crystal & symmetry & system & experiment & method & remark & result \\
\hline
Pt2Ru & P-3m1, #164 & - & - & r²SCAN & without LO-TO splitting & maximum zone-center phonon frequency (no LO-TO splitting) 205 cm-1 \\
Mo4RuV & P4/mmm, #123 & on the lattice of Nb4VRu & - & PBEsol & - & computed bandgap 0.00 eV \\
tungsten sulfide selenide & P-6m2, #187 & 2 + 2 superlattice & WSeS (P3m1): optical gap = 1.9 eV (film, 1 layer, 0 K, photoluminescence) & HISS+SOC & - & computed bandgap 0.95 eV \\
PbZrO3 & P21/m & at 4 GPa & PbZrO3 (Pbam) at ambient pressure: electronic permittivity = 4.8, refractive index = 2.2 (at 589 nm, greatest principal value) & PBEsol & - & frequency of the lowest Γ-point optical mode (negative values denote imaginary frequencies) 52.81 cm-1; orientationally averaged electronic relative permittivity εr,∞ 6.589; n∞ (orientational average) 2.567 \\
Ba2VO4 & I4/mmm & +3% biaxial strain in the (100) plane & - & r²SCAN & without LO-TO splitting & maximum zone-center phonon frequency (no LO-TO splitting) 543 cm-1 \\
AlCo2W & P4/mmm, #123 & - & - & LDA & - & mean atomic volume 11.7 Å³/atom \\
H2S2Sr & P-3m1, #164 & - & - & r2SCAN+D4 & - & mean atomic volume 21.9 Å³/atom \\
CrIrTa2 & P4/mmm, #123 & -1.2% biaxial strain in the (001) plane & - & PET-OMAD-S (machine-learned potential) & - & mean atomic volume 15.0 Å³/atom \\
manganese fluorotitanate & Fm-3m, #225 & - & - & HSE06 & - & frequency of the lowest Γ-point optical mode (negative values denote imaginary frequencies) 14.49 cm-1 \\
GePb5Sn2 & Cmm2, #35 & +3% biaxial strain in the (001) plane, other dimensions held & - & PBEsol & without LO-TO splitting & maximum zone-center phonon frequency (no LO-TO splitting) 168 cm-1 \\
SrBaO4 & C2/m & - & - & vdW-DF2 & - & formation energy -2.26 eV per atom \\
NSn2Y4 & I4/mmm, #139 & - & - & PET-OMAD-S (machine-learned potential) & - & C44 31.72 GPa; VRH Poisson's ratio 0.260; longitudinal sound speed in the polycrystalline material 4.797 km s⁻¹; vt (polycrystal) 2.731 km s⁻¹; elastic-constant Debye temperature TD 312.2 K \\
copper aluminum selenide & P4_2/m, #84 & +0.75% biaxial strain in the (001) plane & - & MACE-MPA-0 (machine-learned potential) & without LO-TO splitting & maximum zone-center phonon frequency (no LO-TO splitting) 393 cm-1 \\
barium hexafluoronickelate(IV) & R-3, #148 & - & - & PBEsol+U & without LO-TO splitting & maximum zone-center phonon frequency (no LO-TO splitting) 650 cm-1 \\
Ca2SrHf2O7 & I4/mmm & - & - & MACE-MPA-0 (machine-learned potential) & - & formation energy -3.40 eV per atom \\
Ca2Y2AgAuTe6 & Amm2 & +2% biaxial strain in the (001) plane & - & HSEsol & - & computed smallest valence-to-conduction band gap at the same k-point 1.580 eV \\
C4Ta3W & Amm2, #38 & - & - & r2SCAN+SOC & - & density of states N(E) averaged over approximately EF ± 0.2 eV 0.434 states/eV per atom \\
BiSbTe3 & C2/m, #12 & - & - & optB86b-vdW & doubtful: it includes the strain energy of another functional's geometry & formation energy -0.17 eV per atom \\
NiPtTa6 & Pm-3, #200 & - & - & WC & - & density of states N(E) averaged over approximately EF ± 0.2 eV 1.024 states/eV per atom \\
NSc2Sn & R-3m, #166 & - & - & SevenNet-0 (machine-learned potential) & - & GH 42.22 GPa; Young's modulus (Voigt–Reuss–Hill average) 114.9 GPa; C11 216.7 GPa; C12 117.8 GPa; C13 105.5 GPa; C33 163.5 GPa \\
CdCsLiS2 & P3m1, #156 & - & - & PBEsol on HSE06 bands with spin–orbit coupling & - & orientation-averaged electron mobility at 300 K 117.1 cm² V⁻¹ s⁻¹; in-plane (basal) electron mobility at 300 K 130.2 cm² V⁻¹ s⁻¹; electron mobility along the c axis at 300 K 90.83 cm² V⁻¹ s⁻¹ \\
LiNbO3-type zinc tin trioxide & R3c, #161 & +1.5% uniaxial strain along [0001] & - & SevenNet-l3i5 (machine-learned potential) & - & energy relative to the unstrained structure 1.421 meV/atom; longitudinal stress in uniaxial tension (+) or compression (−) 2.603 GPa \\
Al3CuPd2 & P-3m1, #164 & - & - & vdW-DF & - & formation energy -0.59 eV per atom \\
BaZnOS & P63mc & - & - & PBEsol & - & static dielectric constant κ 12.1 \\
S5SeSnZr2 & P3m1, #156 & at 3 GPa & - & r2SCAN+D3(BJ) & - & volumetric strain -7.099 % \\
BeCd4S5 & I-4m2, #119 & - & - & PBEsol & - & electron effective mass m* 0.16 m₀ \\
manganese monoselenide & I-4m2, #119 & - & - & HSE06 & - & total magnetic moment per atom 0.00 μB/atom \\
S2Sc2Te & Immm, #71 & +3% biaxial strain in the (100) plane & - & HSE06 & - & computed bandgap 1.46 eV \\
H8MgSrZn2 & Cmmm, #65 & - & - & r²SCAN & - & mean atomic volume 11.0 Å³/atom \\
Ba2LaNbO6 & C2/m, #12 & -1% uniaxial strain along [010] & - & r²SCAN & - & unit-cell edge length a 10.54 Å; unit-cell edge length b 6.031 Å; length of lattice vector c 6.197 Å; density ρ 6.207 g/cm^3; mean nearest-neighbour distance 2.181 Å; minimum first-shell distance around Nb 2.001 Å \\
Pt5Ta & C2/m, #12 & - & - & PBEsol & - & mean atomic volume 15.3 Å³/atom \\
As3NSc4 & Pm-3m, #221 & - & - & PBEsol & - & B0 104 GPa \\